[GGA-PBEsol] CoFe intermetallic (No. 35): average volume per atom = 10.9 Å3/atom [measured: CoFe (Pm-3m): volume = 11.66 Å³/atom (diffraction)]
[GGA-PBEsol] Ti3MoSi3Ge (Pmm2), -1.2% biaxial strain in the (001) plane: average volume per atom = 14.4 Å3/atom
[DFT-LDA] 2H-CuAlO2: average volume per atom = 9.6 Å3/atom [measured: volume = 9.99 Å³/atom (diffraction)]
[GGA-PBE] tin scandium niobium oxide (Sn2ScNbO6) (No. 123): average volume per atom = 13.6 Å3/atom